DFT results

SiTe₃ (P4/mmm) by MACE-MPA-0 (machine-learned potential) -> bulk modulus 37 GPa
HgRb₂Se₄Sn (I4̄2m) by SevenNet-l3i5 (machine-learned potential) -> bulk modulus 15 GPa
AsCoCu (F4̄3m) by DFT-PBEsol -> bulk modulus 157 GPa
CdO₂Pb₄S₁₂Sr₄Zn (P4̄) by DFT-r2SCAN -> bulk modulus 41 GPa
Au₈Pt₃ (C2/m) by SevenNet-0 (machine-learned potential) -> bulk modulus 165 GPa
Sr4Bi2S (I4/mmm) by DFT-r2SCAN -> bulk modulus 34 GPa
Fe3GeTe2 (P63/mmc) by r²SCAN+rVV10 -> bulk modulus 49 GPa
Al₂Cu₃Ir₂Nb (P3m1) by SevenNet-0 (machine-learned potential) -> bulk modulus 164 GPa
IrRu₇W₂ (P3m1) by SevenNet-0 (machine-learned potential) -> bulk modulus 293 GPa
PtRh4 (I4/m) by DFT-r2SCAN -> bulk modulus 281 GPa
In2SnS5 (P1) by PET-MAD-S 1.6 (machine-learned potential) -> bulk modulus 18 GPa
Cr₃Sn (Pm3̄n) by DFT-r2SCAN -> bulk modulus 218 GPa
AlAuS₂ (P4₂/m) by DFT-PBEsol (remark: doubtful: it relaxed to a cell whose proportions differ from the given one's by over 8%) -> bulk modulus 13 GPa
CaK₂O₇Ta₂ (I4/mmm) by DFT-PBEsol -> bulk modulus 107 GPa
Sr2PtPd3Ga4 (P-4m2) by PET-OMat-S (machine-learned potential) -> bulk modulus 76 GPa
CoScW (Imma) by MACE-MPA-0 (machine-learned potential) -> bulk modulus 157 GPa
CuSbSr₂ (Fm3̄m) by WC -> bulk modulus 39 GPa
Mo₃Ta₃W₂ (Imm2) by PET-MAD-S 1.6 (machine-learned potential) -> bulk modulus 183 GPa
β-C₂CuRb by DFT-r2SCAN -> bulk modulus 33 GPa
Au₂Ga₂Ni₃ (R3̄m) by DFT-r2SCAN -> bulk modulus 157 GPa
Ce₂Li₂O₂STe (Imma) by MACE-MPA-0 (machine-learned potential) -> bulk modulus 48 GPa
CoFe₂NiPt₂ (P4mm) by DFT-PBEsol -> bulk modulus 231 GPa
Mo₂S₇TeW₂ (P3m1) by GFN1-xTB (tight binding) (remark: doubtful: it relaxed to a cell whose proportions differ from the given one's by over 8%) -> bulk modulus 63 GPa
MnSi (Pm3̄m) by PET-OMat-S (machine-learned potential) -> bulk modulus 189 GPa [expt.: MnSi (P213): bulk modulus = 167 GPa (X-ray diffraction in a diamond anvil cell)]